crystal; space group; case; method; remark; result; expt.
InCuTeS; Cc; -; r2SCAN+rVV10 and r2SCAN; signs depend on the cell's orientation; "piezoelectric stress coefficient (e31) 0.15 C/m²; piezoelectric stress coefficient (e32) -0.16 C/m²; piezoelectric stress coefficient (e33) 0.01 C/m²; piezoelectric stress coefficient (e35) -0.01 C/m²"; -
SrMg5Sb4; P-3m1; at 300 K; r2SCAN+rVV10; -; "frequency below which heat is carried in 100 nm grains (50%) 61 cm-1; frequency below which heat is carried in 100 nm grains (90%) 122 cm-1"; -
IrScFeO6; P-31c; T = 300 K; r2SCAN+U; -; "lattice thermal conductivity 5.4 W/(m K); isotopically pure lattice thermal conductivity 5.4 W/(m K); lattice thermal conductivity in 100 nm grains 3.7 W/(m K); lattice thermal diffusivity 1.9 mm²/s; isochoric heat capacity 2.89 MJ/(m³ K); heat capacity weighted anharmonic linewidth percent of frequency 2.1"; -
GaCdPS; R3m; conduction electrons; r2SCAN + spin-orbit coupling; -; "highest power factor over relaxation time (300 K) 1.4 ×10¹⁰ W/(m K² s); highest power factor over relaxation time (600 K) 9.6 ×10¹⁰ W/(m K² s); highest power factor over relaxation time (900 K) 27 ×10¹⁰ W/(m K² s)"; -
K2SnCl6; P21/c; -; r2SCAN+rVV10 and r2SCAN; -; "electron Frohlich coupling 3.61; electron polaron binding 89 meV; electron polaron mass 1.5 m_e; mean longitudinal polar phonon 23 meV"; -
SrZrSi3O9; P-6c2; -; r²SCAN; -; "mean phonon frequency (Sr) 106 cm-1; mean phonon frequency (Zr) 231 cm-1; mean phonon frequency (Si) 598 cm-1; mean phonon frequency (O) 504 cm-1"; -
CuAl2Cl8 (copper(II) tetrachloroaluminate); P21/c; -; r2SCAN+rVV10; without LO-TO splitting; top optical phonon 578 cm-1; -
MgCa5Se6; C2/m; conduction electrons; HSE06 + spin-orbit coupling; -; "Seebeck coefficient at 600 K (doping 1e+18 per cm³) -579 μV/K; Seebeck coefficient at 600 K (doping 1e+19 per cm³) -382 μV/K; Seebeck coefficient at 600 K (doping 1e+20 per cm³) -193 μV/K; Seebeck coefficient at 600 K (doping 1e+21 per cm³) -53 μV/K"; -
skutterudite Ir2Sn3Se3; R-3; T = 600 K; r²SCAN; -; "frequency below which heat is carried in 100 nm grains (50%) 45 cm-1; frequency below which heat is carried in 100 nm grains (90%) 91 cm-1"; -
wurtzstannite copper cadmium germanium sulfide; -; -; r²SCAN; -; "percent change of axes for 1 percent of volume (a) 0.32; percent change of axes for 1 percent of volume (b) 0.39; percent change of axes for 1 percent of volume (c) 0.29"; -
gamma-manganese sulfide; -; -; r²SCAN; -; volume 21 Å³/atom; MnS (F-43m): volume = 21.95 Å³/atom (diffraction)
Ca2Ba2Sb2O; I4/mmm; p-type carriers; HSE06 + spin-orbit coupling; -; "Seebeck coefficient at 600 K (doping 1e+18 per cm³) 456 μV/K; Seebeck coefficient at 600 K (doping 1e+19 per cm³) 264 μV/K; Seebeck coefficient at 600 K (doping 1e+20 per cm³) 99 μV/K"; -
CaGe3S4; Cmcm; p-type carriers; r2SCAN + spin-orbit coupling; The undoped crystal's own electrons and holes change the coefficient by 10 μV/K or more up to 10¹⁸ per cm³ at 900 K, and the second set's often at heavier doping and lower temperature too. Those values hang on the gap, and on giving electrons and holes the same relaxation time. r2SCAN usually makes a gap too narrow. HSE06 gives these bands a gap of 1.10 eV; "highest power factor over relaxation time (with a coefficient of at least 100 microvolt per K, 300 K) 2.4 ×10¹⁰ W/(m K² s); highest power factor over relaxation time (with a coefficient of at least 100 microvolt per K, 600 K) 6.0 ×10¹⁰ W/(m K² s)"; -
Lu2Mo3O12 (lutetium molybdate); C2/c; -; r²SCAN; -; "electronic permittivity 4.26; ionic permittivity 8.15; refractive index 2.06; birefringence 0.060; reflectance below the gap 0.120; electronic polarisability 27.2 Å³ per formula unit"; -
Tm2BaSe4; Pnma; T = 300 K; r2SCAN+rVV10; -; "median speed (heat carriers along the best direction) 1.3 km/s; median lifetime (heat carriers along the best direction) 11 ps"; -
MnMg6Se8; Fm-3m; -; r²SCAN; -; "rms displacement along one axis at 298 K (Mg) 0.106 Å; rms displacement along one axis at 298 K (Mn) 0.085 Å; rms displacement along one axis at 298 K (Se) 0.090 Å"; -
MoLaN3; R3c; T = 600 K; r²SCAN; -; "cubic forces at classical thermal displacements percent of harmonic 20; four phonon percent of heat carrying phonons scattering 11; tunnelling percent of conductivity 23"; -
K2SeBr6; P4/mnc; -; HSE; -; "electronic permittivity 4.36; refractive index 2.09; birefringence 0.041; reflectance below the gap 0.124; electronic polarisability 34.8 Å³ per formula unit"; -
Ga4CaO7; C2/c; conduction electrons; HSE06 + spin-orbit coupling; -; "Seebeck coefficient at 900 K (doping 1e+18 per cm³) -511 μV/K; Seebeck coefficient at 900 K (doping 1e+19 per cm³) -315 μV/K; Seebeck coefficient at 900 K (doping 1e+20 per cm³) -138 μV/K"; -
NbCu3Te3Se; R3m; p-type carriers; r2SCAN + spin-orbit coupling; The undoped crystal's own electrons and holes change the coefficient by 10 μV/K or more up to 10¹⁸ per cm³ at 900 K, and the second set's often at heavier doping and lower temperature too. Those values hang on the gap, and on giving electrons and holes the same relaxation time. r2SCAN usually makes a gap too narrow. HSE06 gives these bands a gap of 1.40 eV; "Seebeck coefficient at 300 K (doping 1e+18 per cm³) 388 μV/K; Seebeck coefficient at 300 K (doping 1e+19 per cm³) 198 μV/K; Seebeck coefficient at 300 K (doping 1e+20 per cm³) 71 μV/K; Seebeck coefficient at 300 K (doping 1e+21 per cm³) 48 μV/K"; -
MgGeP2; I-42d; holes; PBEsol on HSE06 bands + spin-orbit coupling; -; highest phonon energy 51 meV; -
TiGeO4; P21/c; -; r²SCAN; -; "electron Frohlich coupling 2.93; electron polaron binding 230 meV; electron polaron mass 2.7 m_e; hole Frohlich coupling 3.09; hole polaron binding 243 meV; hole polaron mass 3.3 m_e"; -
CaGd2O4; Pnma; -; HSE; -; "electronic permittivity 3.94; refractive index 1.99; birefringence 0.045; reflectance below the gap 0.109; electronic polarisability 11.7 Å³ per formula unit"; -
GaLuO3; P63cm; -; r²SCAN; -; calculated non-polar reference's band gap 3.15 eV; -